Calculations on rock salt ytterbium(II) selenide with r2SCANh yield a B0 of 52 GPa. When it is measured, the bulk modulus is 61 GPa (powder, high-pressure X-ray diffraction).
With DFT-PBE, we obtain for kesterite CZGeS (space group I-4, No. 82) an average volume per atom of 19.1 Å^3/atom.
Calculations on CuF (copper monofluoride) (space group F-43m, No. 216) with DFT-PBE yield a unit-cell edge length a of 4.877 angstrom.
With r2SCAN-L, we obtain for ZrSeS (space group P3m1, No. 156) a formation energy from the elements of -1.63 eV per atom.
Calculations on chalcopyrite TlCuSe2 with revPBE yield a formation energy from the elements of -0.21 eV per atom. Experimentally, it has a formation enthalpy of -97.91 kJ/mol (298 K, EMF).
Calculations on TbInO3 (terbium indate) (space group P6_3cm, No. 185) with revPBE yield an average volume per atom of 14.8 Å^3/atom. In experiments on it, the volume is 14.14 Å³/atom (273 K, diffraction).
Calculations on spinel LiTi2O4 (space group Fd-3m) with BLYP yield a compressional wave velocity vp of 7.76 km/s, a transverse sound speed cT of 4.38 km/s and a Debye characteristic temperature of 648 K. In experiments on it, the Debye temperature is 700 K (normal spinel, ceramic, 0 K, calorimetric, heat-pulse calorimetry).
With revPBE, we obtain for CdI2-type magnesium diiodide (remark: it relaxed far from the starting structure) an average volume per atom of 49.9 Å^3/atom. Measurements on it find a volume of 34.18 Å³/atom (150 K, diffraction).
With PET-OMat (a learned potential that was trained on PBE), at its own relaxed structure and not DFT's, we obtain for Heusler Pd2HfAl (space group Fm-3m) an average volume per atom of 16.6 Å^3/atom.
With r2SCAN0, we obtain for 211 MAX phase Nb2AlC (remark: without LO-TO splitting) a top zone-centre optical mode of 661 1/cm.
Calculations on lawrencite (iron dichloride) (space group R-3m, No. 166) with r2SCAN+D4, with HSE06's ε∞ yield an ε(0) of 6.2.
With vdW-DF2, we obtain for L12 TaRh3 (space group Pm-3m) an average volume per atom of 15.9 Å^3/atom. In experiments on TaRh3 (Pm-3m), the volume is 14.38 Å³/atom (diffraction).
Calculations on C15 lanthanum dialuminide with r2SCAN0 yield a single-crystal elastic constant C33 of 156 GPa, a single-crystal elastic constant C44 of 42.1 GPa and a single-crystal elastic constant C66 of 42.1 GPa.
With RPBE, we obtain for Sr3Cr2O8 (space group R-3m, No. 166) a net magnetic moment μ of 0.15 μ_B/atom. Experiment gives Sr3Cr2O8 (monoclinic, orbitally ordered, C2/c) a saturation moment per atom of 0.1515 μB (single crystal, in a saturating field, 1.5 K, pulsed high-field magnetisation).
With optB86b-vdW, we obtain for scheelite-type lead molybdenum oxide a G_iso of 26.8 GPa, a polycrystalline Young's modulus E of 71.7 GPa, an orientation-averaged Poisson's ratio of 0.338, a single-crystal elastic constant C11 of 112 GPa, a single-crystal elastic constant C12 of 68.8 GPa and a single-crystal elastic constant C13 of 53.2 GPa. Experiment gives PbMoO4 (I41/a) a shear modulus of 24.45 GPa (298 K, Hill average from single-crystal elastic constants, ultrasonic pulse), a Young's modulus of 66 GPa, a Poisson's ratio of 0.348 (298 K, Hill average from single-crystal elastic constants, ultrasonic pulse), a C11 of 108 GPa (wulfenite, single crystal, 298 K), a C12 of 68 GPa (ultrasound velocities) and a C13 of 53 GPa (wulfenite, 298 K).
Calculations on SrIn2As2 (space group P63/mmc) with BEEF-vdW yield a single-crystal elastic constant C33 of 77.8 GPa, a single-crystal elastic constant C44 of 24.8 GPa and a single-crystal elastic constant C66 of 28.6 GPa.